Calculated properties

| compound | symmetry | theory | remark | calculated band gap [eV] | observed |
|---|---|---|---|---|---|
| alpha-calcium nitride | - | HSE06 | - | 2.05 | band gap 1.55 eV (α, anti-bixbyite) |
| Bi4Si3O12 | I-43d | HSE06 | - | 5.33 | optical gap 4.35 eV (single crystal, transmission cut-off wavelength) |
| TaO(PO4) (tantalum oxyphosphate) | #62 | HSE06 | - | 4.62 | - |
| AgZnGaTe3 | Cm | HSE06+D3 | - | 1.07 | - |
| Zn3Zr2O7 | Cmc21 | HSE06 | - | 4.56 | - |
| AlSiTe | #166 | HSE06 | - | 1.49 | - |
| monazite-type yttrium phosphate | - | HSE06 | - | 7.66 | YPO4 (I41/amd): optical gap 8.55 eV (powder, 7 K, exciton peak in VUV luminescence excitation spectrum) |
| ordered In0.875Ga0.125P | #216 | an optimally tuned hybrid with spin-orbit coupling | - | 1.42 | - |
| RbCuHfSe3 | #11 | r2SCAN | - | 0.59 | RbCuHfSe3 (Cmcm): band gap 1.2 eV (powder, diffuse reflectance) |
| stannite-type CZTS | - | HSE06 | - | 1.26 | - |
| YMg2In3 | #65 | r2SCAN | - | 0.00 | - |
| LuMoO4 | #15 | r²SCAN0 | - | 2.59 | - |
| HgNO3 (mercurous nitrate) | #4 | rev-vdW-DF2 | - | 2.68 | - |
| Hg3GeO4 | P1 | HSE06 | - | 2.81 | - |
| D022 TaGa3 | - | r2SCAN | - | 0.00 | - |
| Zn3Sn2O7 | #36 | HSE06 | - | 3.02 | - |
| Al4C2SeS | #82 | HSE06 | - | 2.29 | - |
| YScO2(O2) | #12 | HSE06 | - | 5.28 | - |
| ordered InSe0.75S0.25 | #160 | G0W0 with spin-orbit coupling | - | 1.50 | - |
| GeTeS | P21/c | DD-r²SCANH with spin-orbit coupling | - | 1.59 | - |
| CsGdZnO3 | #63 | r2SCAN | - | 3.31 | - |
| SrBiO2I | #63 | HSE06 | - | 3.82 | - |
| NaYSiO4 (sodium yttrium orthosilicate) | #62 | HSE06 | - | 6.08 | - |
| Zn4B6O13 | #217 | HSE06 | - | 5.47 | band gap 5.82 eV (powder, absorption spectroscopy) |
| CaBi2Ta2O9 (calcium bismuth tantalate) | #139 | HSE06 | - | 3.44 | - |
| MgCdSi2P4 | #82 | an optimally tuned hybrid with spin-orbit coupling | - | 2.24 | - |
| clinobarylite (BaBe2Si2O7) | - | HSE06 | - | 7.64 | - |
| Ba4InNbO8 | Cmmm | HSE06 | - | 4.65 | - |
| MgHgSi2P4 | #82 | HSE06 | - | 2.18 | - |
| Tb2PdSb4 | #115 | r2SCAN | 4f levels left out | 0.00 | - |
| Ag2In2GeS6 | Cc | DD-r²SCANH with spin-orbit coupling | - | 2.38 | band gap 2.3 eV (monoclinic) |
| BaCaGa4O8 | #44 | HSE06 | - | 4.89 | - |